DFT results

* Pb7GeO8 (Cm): PW91 calculated band gap 1.1 eV
* Sn4S5Se3 (R3m), +1.6% biaxial strain in (0001), no Poisson relaxation: HSE06@PBE calculated E_g^dir 1.387 eV [expt.: unstrained SnS1.25Se0.75 (alloy, P-3m1): optical gap = 1.71 eV (300 K, piezoreflectance)]
* Sr2PH (P3m1): vdW-DF-cx formation energy from the elements -0.9 eV atom⁻¹
* Ruddlesden–Popper Sr3V2O7: revPBE average DOS within approximately ±0.4 eV of the Fermi level 0.339 states/eV per atom
* Hf5GaSn3 (P63/mcm), under uniaxial strain of -0.5% in the [1-100] direction: GGA-PBEsol cell length a 8.509 Å, unit-cell edge length c 5.760 Å, crystallographic density D_x 12.08 g cm⁻³, mean NN distance 2.814 Å, shortest Sn–neighbor distance in the first coordination shell 2.926 Å, maximum distance from Sn to its first-shell neighbors 3.621 Å [expt.: unstrained Hf5GaSn3 (P63/mcm): a = 8.556, c = 5.786 Å (single crystal, single-crystal X-ray diffraction)]
* Co2SeS (P-6m2): GGA-PBE (remark: without LO-TO splitting) ω_max(Γ) 249 cm-1
* TaNbO5 (P21/m), under 8 GPa: DFT-LDA average volume per atom 13 Å3/atom
* GdZn2Ge (Pnma): PBE+U average volume per atom 20 Å3/atom
* MgCu2 (I4/mmm), under uniaxial strain of -1.5% in the [100] direction: GGA-PBE (remark: doubtful) unit-cell edge length c 8.778 Å, maximum distance from Cu to its first-shell neighbors 3.210 Å
* LaCu2Si2 (I4/mmm): GGA-PBE average DOS within approximately ±0.2 eV of the Fermi level 0.287 states/eV per atom, unscreened plasma energy averaged over polarisation directions 4.814 eV, in-plane Drude plasma frequency 4.797 eV, ω_p ∥ c 4.848 eV, direction-averaged ρλ 15.82 10⁻¹⁶ Ω m², basal-plane ρλ 16.69 10⁻¹⁶ Ω m²
* CaCdZn6S8 (P-42m): r²SCAN (remark: doubtful: it includes the strain energy of another functional's geometry) formation energy from the elements -1.1 eV atom⁻¹
* Sc3GaAl2N6 (Amm2), +2.4% biaxial strain in the (100) plane, other dimensions held: r²SCAN hole effective mass m_h* harmonically averaged over directions 0.417 mₑ, strain energy 17.26 meV/atom, average in-plane stress (tensile positive) 9.351 GPa